DFT results

| formula | space group | case | theory | V/N [Å³ per atom] | experiment |
|---|---|---|---|---|---|
| ordered In1.5Ga0.5O3 | R3 | - | PBE | 12.4 | - |
| ditungsten boride | I4/mcm | under biaxial strain of -3% in the (001) plane | PBE | 12.1 | unstrained W2B (I4/mcm): volume 12.26 Å³/atom (diffraction) |
| Pb2MnCuO4 | P4/mmm | - | PET-OMat-S (machine-learned potential) | 15.3 | - |
| Ta2MoVC4 | C2/m | under biaxial strain of +2% in the (001) plane | PBEsol | 10.6 | - |
| TiSi2O6 | C222 | - | r²SCAN | 15.6 | - |
| h-BN-type magnesia | - | under biaxial strain of -2.4% in the (11-20) plane | SCAN | 10.6 | unstrained MgO (Fm-3m): volume 9.35 Å³/atom (300 K, diffraction) |
| Ti2MoWCN | Imm2 | under biaxial strain of +1.5% in the (001) plane | optB88-vdW | 12.8 | - |
| Ti4Ni3P8 | P-4m2 | under biaxial strain of -2.4% in the (001) plane | PET-OMat-S (machine-learned potential) | 13.2 | - |
| HfSF2 | P4/mmm | - | r2SCAN+SOC | 20.6 | - |
| Bi7Br3 | C2/m | at 1 GPa | PBEsol | 32.0 | - |
| Sr6Y2Cr4O15 | C2 | - | PBE+U | 14.9 | - |
| Ti2PtPdSi4 | Pm | external pressure of 7.5 GPa | PBE | 14.2 | - |
| alpha-aluminum trifluoride | - | - | PET-MAD-S 1.6 (machine-learned potential) | 10.7 | volume 10.92 Å³/atom (diffraction) |
| Ag2GeO2 | C2/c | uniaxial strain ∥ [001]: +1% | PBEsol | 15.1 | - |
| zinc-blende ZnSe | F-43m | - | MACE-MPA-0+D3(BJ) (machine-learned potential) | 22.8 | volume 22.55 Å³/atom (diffraction) |
| silicon dioxide | C2 | - | rigid-ion Morse (force field) | 17.9 | SiO2 (P3121): volume 12.62 Å³/atom (diffraction) |
| HfTi3VN5 | Cm | under biaxial strain of +2% in the (100) plane | PBE | 10.2 | - |
| MnBiS2Cl | C2/m | under biaxial strain of +2% in the (001) plane | PBEsol | 22.1 | unstrained MnBiS2Cl (Pnma): volume 22.68 Å³/atom (diffraction) |
| KYCuO3 | Imm2 | - | PBE | 13.9 | - |
| La5Si3 | I4/mcm | - | r2SCAN+D3(BJ) | 27.5 | volume 28.05 Å³/atom (diffraction) |
| In2AlSb3 | P3m1 | - | MACE-MPA-0 (machine-learned potential) | 33.9 | - |
| Mg17La2Mn4 | Cm | - | PBE | 22.6 | - |
| MoVB2 | I41md | - | MACE-MPA-0 (machine-learned potential) | 9.7 | - |
| PbZnSTe | R3m | - | r²SCAN | 30.8 | - |